Q: What does LDA give for TaSi (space group Cmcm) (remark: without LO-TO splitting)?
A: The top zone-centre optical mode is 474 cm⁻¹.

Q: What does PET-MAD-S 1.6 (machine-learned potential) give for LiSbF6 (space group Fm-3m)?
A: The volume is 14.9 Å3/atom.

Task: estimate the HSE06 result for RuPt2Al4 (space group R-3m) (under uniaxial strain of +1% in the [0001] direction).
Answer: DOS near E_F (about ±0.2 eV) 0.205 states/eV per atom, strain-induced change in total energy 1.202 meV/atom and applied uniaxial stress (σ > 0 for tension) 2.478 GPa

Task: estimate the HSE06 result for InGa2NAs2 (space group Imm2).
Answer: formation energy from the elements -0.14 eV atom⁻¹

Task: estimate the AM05 result for Ru3Al (space group Fm-3m).
Answer: volume 13.6 Å3/atom

Q: What does GFN1-xTB (tight binding) give for Si3GeSn2 (space group P3m1) (remark: without LO-TO splitting)?
A: The top zone-centre optical mode is 441 cm⁻¹.

Task: estimate the HSE06 result for LiAgAl2S4 (space group I-4).
Answer: computed bandgap energy 3.90 eV

Q: What does HSE06 give for ordered ScIn0.5Ga0.5O3 (space group P-3m1) (under uniaxial strain of -3% in the [0001] direction) (remark: without LO-TO splitting)?
A: The top zone-centre optical mode is 695 cm⁻¹.

Task: estimate the MACE-MPA-0 (machine-learned potential) result for SrLu2Se4 (space group Fd-3m).
Answer: lowest ω_opt(Γ) (< 0 if imaginary) 42.54 cm⁻¹

Q: What does PET-MAD-S 1.6 (machine-learned potential) give for Cs2CaI4 (space group I4/mmm) (under biaxial strain of +0.8% in the (001) plane)?
A: The volume is 52.4 Å3/atom.

Task: estimate the HSE06 result for Ir5Al4Ge (space group P4/mmm) (under uniaxial strain of +2% in the [110] direction).
Answer: computed bandgap energy 0.00 eV

Q: What does PBEsol give for BaSrPtGe (space group R3m)?
A: The DOS near E_F (about ±0.2 eV) is 0.644 states/eV per atom, the Fermi-surface average of v_F is 2.734 10⁵ m/s, the isotropic shear modulus μ (Hill approximation) is 8.74 GPa, the Young's modulus E in the Hill approximation is 23.09 GPa, the C11 is 66.72 GPa and the C12 is 28.48 GPa.

Q: What does HSE06 give for GeSi7 (space group R3) (on the lattice of SnSi7) (remark: doubtful)?
A: The computed E_g (direct) is 0.323 eV.

Task: estimate the WC result for AgCuGa2O4 (space group P-6m2).
Answer: volume 11.6 Å3/atom

Q: What does HSE06 give for m-HfO2 (under biaxial strain of -1% in the (010) plane)?
A: The computed E_g (direct) is 5.789 eV.
Experimentally, unstrained HfO2 (monoclinic, P21/c) has a smallest direct gap of 5.61 eV (powder, 300 K, diffuse reflectance).

Q: What does r2SCAN give for InGaNAs (space group P3m1) (remark: without LO-TO splitting)?
A: The top zone-centre optical mode is 622 cm⁻¹.